PET-OMAD-S (machine-learned potential) run on MgGe2 (magnesium germanide) (space group R-3m, rhombohedral) (remark: without LO-TO splitting) finished: highest phonon wavenumber at q = 0 (without LO–TO splitting) = 239 1/cm
LDA run on intermetallic CoPd3 (space group P4/mmm, tetragonal), -1% (001) biaxial strain finished: net spin moment = 0.7 Bohr magnetons per atom; vs lab value: unstrained CoPd3 (alloy, Fm-3m): saturation moment per atom 0.85 μB (magnetic induction)
HSE06 run on Na2SrPbCl6 (sodium strontium lead chloride) (space group R3, rhombohedral) finished: calculated minimum direct band gap = 5.378 eV
PET-OMat-S (machine-learned potential) run on intermetallic RuCoNiAl3 (space group P4mm, tetragonal) finished: V/N = 12 A^3/atom
LDA run on RbPN2 (space group I4/mcm) finished: electron band mass = 0.35 mₑ
PBEsol run on Mo3Cu (space group P2/m) finished: average DOS within approximately ±0.2 eV of the Fermi level = 0.773 states/eV per atom, average Fermi velocity = 4.029 10⁵ m/s, Voigt–Reuss–Hill shear modulus = 77.12 GPa, Young's modulus E in the Hill approximation = 209.4 GPa, ν_VRH = 0.358, longitudinal wave speed c_L in a polycrystal = 5.885 km/s
HSE06 run on CdAl4As4Te (space group R3m, rhombohedral) (remark: doubtful: it includes the strain energy of another functional's geometry) finished: formation enthalpy = -0.6 eV/atom
r2SCAN+D3(BJ) run on Sb4S3SeTe2 (space group R3m, rhombohedral), +3.6% [11-20]/[1-100] shear strain finished: lowest zone-centre optic mode frequency (negative when imaginary) = 14.67 1/cm
MACE-MPA-0 (machine-learned potential) run on PbAl2O4 (lead aluminum oxide) (space group P6322, hexagonal) finished: lowest zone-centre optic mode frequency (negative when imaginary) = -129.4 1/cm
PBEsol run on LiYPdSi (lithium yttrium palladium silicide) (space group F-43m, cubic) (remark: without LO-TO splitting) finished: highest phonon wavenumber at q = 0 (without LO–TO splitting) = 361 1/cm
PET-OMat-S (machine-learned potential) run on intermetallic Pd10CoNi (space group I4/mmm, tetragonal) finished: lowest zone-centre optic mode frequency (negative when imaginary) = 71.12 1/cm
mBEEF run on γ′-Pt3Al, ε_[111] = -0.75%, uniaxial finished: average DOS within approximately ±0.2 eV of the Fermi level = 0.567 states/eV per atom, average Fermi velocity = 4.077 10⁵ m/s, total energy per atom referenced to zero strain = 0.928 meV atom⁻¹, uniaxial stress σ (positive in tension) = -2.833 GPa
PBEsol run on Sn7Se2Te5 (space group C2/m) finished: formation enthalpy = -0.3 eV/atom
MS-PBEl run on intermetallic LaY2Cd (space group Pmm2, orthorhombic) (remark: doubtful: it includes the strain energy of another functional's geometry) finished: formation enthalpy = -0.1 eV/atom
HSE06 run on intermetallic Mo5Cu (space group P4/mmm, tetragonal) finished: average DOS within approximately ±0.2 eV of the Fermi level = 0.580 states/eV per atom
MACE-MPA-0 (machine-learned potential) run on SrPbS2O8 (space group P-3m1), on the lattice of SrCaS2O8 (remark: without LO-TO splitting) finished: highest phonon wavenumber at q = 0 (without LO–TO splitting) = 1127 1/cm